DFT results

When dhcp lanthanum is calculated with rVV10, the total magnetic moment per atom is 0.00 μB/atom. We ran r2SCANh on B2 CoAl (Pm-3m) (remark: in its own antiferromagnetic order) and found that its total magnetic moment per atom is 0.00 μB/atom. When wolframite-type manganese molybdate is calculated with r2SCAN+D3 (remark: D3 may have made this false; in its own antiferromagnetic order), the total magnetic moment per atom is 0.00 μB/atom. When hexagonal barium manganite (P63mc) is calculated with BEEF-vdW (remark: in its own antiferromagnetic order), the total magnetic moment per atom is 0.00 μB/atom. When orthorhombic CsGdTe3Zn (Cmcm) is calculated with optB86b-vdW (remark: in its own antiferromagnetic order), the total magnetic moment per atom is 0.00 μB/atom. We ran r2SCANh on Heusler AlCo2Ti (remark: in its own antiferromagnetic order) and found that its total magnetic moment per atom is 0.00 μB/atom. As measured, it has a saturation moment per atom of 0.185 μB (L2_1 Heusler). We ran DFT (LDA) on hexagonal BaO11V6 (P63/mmc) and found that its total magnetic moment per atom is 0.29 μB/atom. When bixbyite gadolinium oxide is calculated with DFT-PBEsol, the total magnetic moment per atom is 0.00 μB/atom. We ran rVV10 on θ-Al13Fe4 (C2/m) and found that its total magnetic moment per atom is 0.00 μB/atom. When gillespite I (BaFeO10Si4) is calculated with BEEF-vdW, the total magnetic moment per atom is 0.25 μB/atom. When cubic Al2Gd (Fd-3m) is calculated with revPBE+D3, the total magnetic moment per atom is 2.47 μB/atom. In the lab, it shows a saturation moment per atom of 2.37 μB (MgCu2 type, single crystal, 4.2 K, induction magnetometry). We ran PBE0 on L12 CrPt3 (remark: in its own antiferromagnetic order) and found that its total magnetic moment per atom is 0.00 μB/atom. Experiment gives it a net moment of 0.63 μB/atom (from the magnetisation, on an annealed alloy). We ran HSEsol on magnetoplumbite (lead hexaferrite) and found that its total magnetic moment per atom is 0.62 μB/atom. As measured, PbFe12O19 (P63/mmc) has a saturation moment per atom of 0.581 μB (M-type hexaferrite). We ran PBE+D3 on L21 GaNi2V and found that its total magnetic moment per atom is 0.00 μB/atom. We ran revPBE+D3 on orthorhombic lithium manganese phosphate (Pnma) (remark: D3 may have made this false; in its own antiferromagnetic order) and found that its total magnetic moment per atom is 0.00 μB/atom. When orthorhombic C2CeNi (Amm2) is calculated with revPBE (remark: in its own antiferromagnetic order), the total magnetic moment per atom is 0.00 μB/atom. When orthorhombic Au2V (Cmcm) is calculated with RPBE (remark: in its own antiferromagnetic order), the total magnetic moment per atom is 0.00 μB/atom. We ran HSE06+D3 on orthorhombic CaMn2O4 (Pbcm) (remark: in its own antiferromagnetic order) and found that its total magnetic moment per atom is 0.00 μB/atom. We ran DFT-r2SCAN on iron aluminate spinel (remark: in its own antiferromagnetic order) and found that its total magnetic moment per atom is 0.00 μB/atom. We ran DFT-r2SCAN on B2 RuZr and found that its total magnetic moment per atom is 0.00 μB/atom. We ran B3LYP on rhombohedral manganese phosphorus triselenide (R-3) (remark: it relaxed far from the starting structure; in its own antiferromagnetic order) and found that its total magnetic moment per atom is 0.00 μB/atom. We ran revPBE+D3 on orthorhombic B6LaNi12 (Cmc21) and found that its total magnetic moment per atom is 0.00 μB/atom. We ran revPBE on orthorhombic barium nickel fluoride (Cmc21) (remark: in its own antiferromagnetic order) and found that its total magnetic moment per atom is 0.00 μB/atom. We ran DFT-PBEsol on cubic Laves phase Co2Ta and found that its total magnetic moment per atom is 0.20 μB/atom.